Computed values

PBEsol predicts that the cadmium zinc telluride CdZnTe2 (space group Cm) (biaxially strained by -1.5% in the (001) plane) has a mean atomic volume of 30.5 A^3/atom.
WC predicts that the strontium gold arsenide SrAu2As2 (space group P4/nmm) has a DOS near EF (about ±0.2 eV) of 0.399 states/eV per atom.
PBE+U predicts that CsCoGeO4 (space group Pna2_1) has a heat of formation of -1.84 eV/atom.
When Si3N4 (P31c) is measured, the volume is 10.49 Å³/atom (diffraction). AM05 predicts that α-silicon nitride has a mean atomic volume of 10.5 A^3/atom.
PBEsol gives a sheet of InGaS2 (remark: doubtful) an electron affinity χ of 4.52 eV.
PET-MAD-S 1.6 (machine-learned potential) gives intermetallic Nb2WMo2 (space group C2/m) (-1.2% uniaxial strain parallel to [010]) a mean atomic volume of 16.6 A^3/atom.
MACE-MPA-0 (machine-learned potential) predicts that CrNbO4 (space group Cmmm) has a frequency of the lowest Γ-point optical mode (negative values denote imaginary frequencies) of -82.99 cm⁻¹.
LDA gives tantalum arsenide (TaAs) (space group P-6m2) a DOS near EF (about ±0.2 eV) of 0.145 states/eV per atom.
PET-OMat-S+D3(BJ) (machine-learned potential) predicts that cubic zirconium oxysulfide has a polycrystalline longitudinal elastic wave velocity vl of 6.434 km s⁻¹, a polycrystalline shear wave velocity of 3.238 km s⁻¹ and an elastic Debye temperature θD of 434.5 K.
PBE predicts that Sr2HgB2O6 (space group R-3m) (-3% biaxial strain in the (0001) plane, other dimensions held) has a theoretical Eg (direct) of 1.349 eV.
PBE+D3(BJ) gives ScSb3Se3Te3 (space group Cm) (remark: doubtful) an orientationally averaged effective hole mass (harmonic average) of 0.202 m0.
PBEsol predicts that GeTi3O8 (space group C222) has a static εr of 28.4.
rev-vdW-DF2 gives LuZn3PAs2 (space group P-6m2) (-0.5% uniaxial strain along [0001]) a theoretical bandgap energy of 0.41 eV.
PBE gives beta-Cr3Al9Si an a of 7.511 Å and a c of 7.822 Å.
rev-vdW-DF2 gives the zinc tin oxide ZnSnO2 (space group P4mm) an a of 3.882 Å, a c of 4.581 Å, a ρ_calc of 5.197 g/cm^3 and a mean nearest-neighbor separation of 2.072 Å.
MACE-MPA-0 (machine-learned potential) gives the strontium zirconium lead oxide Sr2ZrPbO6 (space group P4/m) a frequency of the lowest Γ-point optical mode (negative values denote imaginary frequencies) of -51.08 cm⁻¹.